First-principles data

Formula & Symmetry & Case & Theory & Remark & Result & measured \\
\hline
Np & P4/nmm & (100) surface, 6.8 Å film & DFT (PBEsol) & - & work function Φ 3.61 eV & - \\
tetragonal RhCo & I4$_1$/amd & - & PET-OMat-S (machine-learned potential) & - & mean atomic volume 12.3 Å3/atom & - \\
monoclinic Mg$_2$GaAl$_2$InO$_8$ & Cm & - & DFT-LDA & doubtful: it includes the strain energy of another functional's geometry & heat of formation -2.76 eV atom⁻¹ & - \\
tetragonal YIr$_2$GaSi(100) & P4/nmm & 8.1-Å-thick slab & r2SCAN+SOC & - & D(E) averaged from about 0.2 eV below to about 0.2 eV above E$_F$ 0.591 states/eV per atom & - \\
monoclinic ZrTaSn$_2$S$_8$ & P2/m & - & r2SCAN meta-GGA & - & D(E) averaged from about 0.4 eV below to about 0.4 eV above E$_F$ 0.235 states/eV per atom & - \\
Au4Cu & I4/mmm & (101) surface, 8.5 Å film & r2SCAN meta-GGA & - & mean nearest-neighbor separation 2.703 Å; height difference between the highest and lowest nuclei in the film 7.777 Å; closest atom–atom distance 2.583 Å & - \\
tetragonal Ta$_5$W$_4$Pd & P4/mmm & neutral Ta-on-W antisite (8-fold site), calculated in a cell of 40 atoms & r2SCAN+SOC & - & D(E) averaged from about 0.4 eV below to about 0.4 eV above E$_F$ 0.737 states/eV per atom & - \\
monoclinic Cu$_2$Ga$_2$SeTe$_3$ & Cm & - & MACE-MPA-0 (machine-learned potential) & - & heat of formation -0.33 eV atom⁻¹ & - \\
orthorhombic W$_2$Pt$_3$Pd(110) & Pmm2 & 6.8-Å-thick slab & HSE06 hybrid DFT & - & D(E) averaged from about 0.2 eV below to about 0.2 eV above E$_F$ 0.503 states/eV per atom & - \\
monoclinic EuCu$_2$Al & C2/m & - & PET-OMat-S (machine-learned potential) & - & Hill-averaged shear modulus G$_H$ 30.27 GPa; E$_{VRH}$ 77.35 GPa; Poisson's ratio (Hill) 0.278; longitudinal wave speed c$_L$ in a polycrystal 3.926 km s⁻¹; v$_t$ (polycrystal) 2.178 km s⁻¹; θ$_D$ from elastic constants 266.5 K & - \\
VRuGa & I4mm & - & HSE06 hybrid DFT & doubtful: it includes the strain energy of another functional's geometry & heat of formation -0.46 eV atom⁻¹ & - \\
orthorhombic ZnSe(010) & Pmmn & 12.3-Å-thick slab & HSE06 hybrid DFT & - & calculated min. direct gap 2.630 eV & bulk ZnSe (zincblende, F-43m): band gap 2.7 eV (298 K) \\
orthorhombic CsPbI$_3$ & Cmcm & - & HSE06 hybrid DFT & - & heat of formation -1.21 eV atom⁻¹ & CsPbI3 (Pnma): formation enthalpy -538.9 kJ/mol (solution calorimetry in DMSO) \\
Ni4S & P-421c & - & MS1 & - & D(E) averaged from about 0.2 eV below to about 0.2 eV above E$_F$ 0.810 states/eV per atom & - \\
Y2In4O9 & Cm & - & HSE06 hybrid DFT & doubtful: it includes the strain energy of another functional's geometry & ΔE$_{mix}$ vs. C2/m Y$_2$O$_3$ and C2/m In$_2$O$_3$ -7.334 meV/atom & - \\
tetragonal Hf$_2$ZrNi & P4/mmm & - & DFT (PBEsol) & - & D(E) averaged from about 0.2 eV below to about 0.2 eV above E$_F$ 0.810 states/eV per atom; average Fermi velocity 3.302 10⁵ m/s; Hill-averaged shear modulus G$_H$ 54.85 GPa; E$_{VRH}$ 143.9 GPa; elastic constant C$_{11}$ 218.9 GPa; elastic constant C$_{12}$ 74.67 GPa & - \\
monoclinic MnPt$_2$Pd$_6$ & C2/m & - & MACE-MPA-0 (machine-learned potential) & not the ground state & Hill-averaged shear modulus G$_H$ 58.65 GPa; E$_{VRH}$ 157.8 GPa; highest Γ-point phonon frequency of the simulation cell 195.7 cm^-1; Poisson's ratio (Hill) 0.345; longitudinal wave speed c$_L$ in a polycrystal 4.360 km s⁻¹; v$_t$ (polycrystal) 2.122 km s⁻¹ & - \\
tetragonal Nb$_5$Mo$_4$Ru(110) & P4/mmm & 9.0-Å-thick slab & GAM & - & calculated E$_{gap}$ 0.00 eV & - \\
Ca3ZrTa3N8 & R-3m & - & r2SCAN meta-GGA & - & lattice parameter a 6.319 Å; c-axis lattice parameter 16.81 Å & - \\
cubic BaBi$_3$(111) & Pm$\bar{3}$m & 11.7-Å-thick slab & DFT (PBEsol) & - & surface energy γ 0.41 J/m^2 & - \\
body-centered cubic V(111) & - & 3.4-Å-thick slab & DFT-LDA & - & work function Φ 4.53 eV & V (Im-3m): work function 4.11 eV (approximate, photoelectric threshold) \\
rhombohedral SrPtCuZn & R3m & neutral Zn-on-Pt antisite, calculated in a cell of 32 atoms & HISS & - & D(E) averaged from about 0.4 eV below to about 0.4 eV above E$_F$ 0.320 states/eV per atom & - \\
IrSn2 & Fm-3m & (311) surface, 3.8 Å film & HSEsol & doubtful: it includes the strain energy of another functional's geometry & surface energy γ 1.33 J/m^2 & - \\
hexagonal SrCuBi & P$\bar{6}$m2 & Sn incorporated on the Bi sublattice, 1/8 substitution & r2SCAN+rVV10+SOC & doubtful & D(E) averaged from about 0.4 eV below to about 0.4 eV above E$_F$ 0.273 states/eV per atom & - \\
RuP3 & P-1 & - & r2SCAN meta-GGA & - & lattice parameter a 5.895 Å; lattice parameter b 5.954 Å; c-axis lattice parameter 8.118 Å & - \\
Li2O & Pnma & (001) surface, 11.7 Å film & WC & - & electron affinity χ 1.08 eV & - \\
monoclinic Hf$_2$TaSe$_4$Te$_2$ & C2/m & 2D slab, 2-layer-thick film & r2SCAN+D3(BJ) & - & cleavage energy 0.36 J/m^2 & - \\
orthorhombic YLu$_2$TaO$_7$ & Cmcm & Cd incorporated on the Lu sublattice, 1/8 substitution & r2SCAN meta-GGA & - & calculated largest spacing between adjacent energy levels near the Fermi level 3.625 eV; calculated E$_{LUMO}$ − E$_{HOMO}$ 0.075 eV & - \\
monoclinic GaAl$_4$N$_2$P$_3$ & Cm & - & vdW-DF2 & - & mean atomic volume 17.5 Å3/atom & - \\
monoclinic LaSbO$_4$ & C2/c & - & optB88-vdW & doubtful: it includes the strain energy of another functional's geometry & heat of formation -2.39 eV atom⁻¹ & - \\
tetragonal KN$_3$ & - & - & PET-OMat-S (machine-learned potential) & - & Hill-averaged shear modulus G$_H$ 12.44 GPa; E$_{VRH}$ 30.79 GPa; elastic constant C$_{11}$ 42.43 GPa; elastic constant C$_{12}$ 16.50 GPa; elastic constant C$_{13}$ 7.67 GPa; elastic constant C$_{33}$ 31.74 GPa & C13 11.7 GPa (ultrasonic), C33 32.3 GPa (ultrasonic) \\
full-Heusler TiMn$_2$Al(110) & - & 6.2-Å-thick slab & r2SCAN meta-GGA & doubtful & surface energy γ 1.82 J/m^2 & - \\